DFT results

* simple cubic Bi: WC (remark: doubtful) mean Fermi velocity ⟨v_F⟩ 17.26 10⁵ m/s
* VAsO5 (Pmn21), -0.75% biaxial strain in the (001) plane: PBE+D3(BJ) unit-cell parameter a 3.569 Å, lattice constant b 4.639 Å, lattice constant c 11.02 Å, ρ_calc 3.747 g/cm3, mean distance to the closest neighbouring atom 1.716 Å, shortest O–neighbor distance in the first coordination shell 1.584 Å
* VMo2NbO8 (Pmmm), at 6 GPa: DFT-PBEsol (remark: doubtful) volume 11 Å³/atom
* Al3PAs2 (I-4m2), +3.6% uniaxial deformation along [001]: HSE06@PBE calculated band gap 2.0 eV
* ordered Ti0.5Hf0.5Si (Pmmm): DFT-PBE formation energy -0.5 eV per atom
* HfMoSi4 (Cmme): DFT-PBE formation energy -0.4 eV per atom
* AgInCl2 (R-3m): DFT-PBEsol (remark: doubtful) electron effective mass m* 0.44 m_0
* PbGe5 (P3m1): MACE-MPA-0 (machine-learned potential) formation energy 0.1 eV per atom
* ZrTiSn2Se8 (P2/m), fixed ZrTiSn2S8 cell: PBE+D3(BJ) density of states within about 0.4 eV of the Fermi energy 0.277 states/eV per atom
* ScInAl2N4 (P3m1): DFT-PBEsol elastic stiffness c13 115.9 GPa, elastic stiffness c33 260.1 GPa, elastic stiffness c44 49.02 GPa, polycrystalline Poisson's ratio ν (Hill average) 0.330, v_L (polycrystal) 7.481 km/s, polycrystalline shear wave velocity 3.771 km/s
* ordered PbS0.25Se0.75 (P4/mmm): PET-MAD-S 1.6 (machine-learned potential) volume 29 Å³/atom
* ordered W0.25Mo0.75Te2 (Pmm2): hybrid DFT (HSE06) calculated direct band gap 1.232 eV
* CuCl2, 2D sheet: PBEsol+U (remark: doubtful: it relaxed to a cell whose proportions differ from the given one's by over 8%) conduction band minimum below the vacuum level 6.0 eV
* WSSe (P3m1), fixed GeSSe cell: DFT (LDA) density of states within about 0.2 eV of the Fermi energy 0.397 states/eV per atom, mean Fermi velocity ⟨v_F⟩ 2.648 10⁵ m/s
* Sr2TiN2Br2 (I4/mmm): PET-OMAD-S (machine-learned potential) volume 20 Å³/atom
* Mg2CrNi5B2 (P4/mbm): DFT-PBE unit-cell parameter a 8.742 Å, lattice constant c 2.930 Å
* Ni4In7Sb (R3m), (0001) plane strained biaxially by -1.2%: CHGNet 0.3.0 (machine-learned potential) E_strain 0.779 meV per atom, average in-plane stress (tensile positive) -0.521 GPa
* LaYAl2O6 (P4/mmm): DFT-PBEsol unit-cell parameter a 3.725 Å, lattice constant c 7.447 Å, ρ_calc 6.071 g/cm3, mean distance to the closest neighbouring atom 2.006 Å
* MnFeNi2 (P4/mmm), -3% biaxial strain in the (001) plane: DFT-PBE net magnetization 0.0 Bohr magnetons per atom
* Ta2O5 (Cmmm), (100) plane strained biaxially by +2%: DFT-PBEsol E_strain 16.17 meV per atom, average in-plane stress (tensile positive) 9.313 GPa
* Ag2Cu3NiSn2 (Pm): DFT-PBEsol unit-cell parameter a 5.048 Å, lattice constant b 4.359 Å, lattice constant c 5.486 Å, ρ_calc 9.664 g/cm3, mean distance to the closest neighbouring atom 2.637 Å, conventional unit-cell parameter β 90.57 deg
* SnGeSi4N8 (Pm): GFN1-xTB (tight binding) harmonic average of the effective mass of holes over crystal directions 2.431 m_0, isotropic shear modulus μ (Hill approximation) 65.72 GPa, E_VRH 170.9 GPa, polycrystalline Poisson's ratio ν (Hill average) 0.300, theoretical Vickers hardness (H_v, empirical model) 9.924 GPa
* hexagonal close-packed Rh, at a pressure of 1.5 GPa: PET-OMat-S (machine-learned potential) lowest zone-center optical phonon frequency (negative if imaginary) 131.1 1/cm
* Al4TeSe2S (P3m1): MACE-MPA-0+D3(BJ) (machine-learned potential) volume 25 Å³/atom
* HfTi2TaSi4 (Pmmm): DFT (r2SCAN) ρ_calc 7.597 g/cm3, mean distance to the closest neighbouring atom 2.615 Å, unit-cell parameter a 3.651 Å, lattice constant b 4.494 Å, lattice constant c 7.560 Å, avg. NN distance at the Ta site (12 neighbors) 2.804 Å
* CSi3 (P3m1): LAK density of states within about 0.2 eV of the Fermi energy 0.173 states/eV per atom, mean Fermi velocity ⟨v_F⟩ 5.051 10⁵ m/s
* FeNi2 (Cmmm): DFT-PBE net magnetization 1.3 Bohr magnetons per atom [experiment: FeNi2 (alloy, Fm-3m): saturation moment per atom 1.444 μB (2 K, SQUID)]
* ordered PtGe0.25Si0.75 (Pm): DFT-PBEsol density of states within about 0.2 eV of the Fermi energy 0.248 states/eV per atom
* NbWSi4 (C2/m): DFT (r2SCAN) density of states within about 0.2 eV of the Fermi energy 0.247 states/eV per atom
* AlB2-type ScB2: DFT (r2SCAN) lowest zone-center optical phonon frequency (negative if imaginary) 417.9 1/cm
* GaAlSb2 (P3m1), -0.75% uniaxial strain along [11-20]: DFT-PBEsol (remark: doubtful: the gap is so narrow that the bands may be inverted) electron effective mass m* 0.04 m_0
* YScGaN3 (I4mm): DFT-PBE (remark: doubtful) average ε_∞ 12.47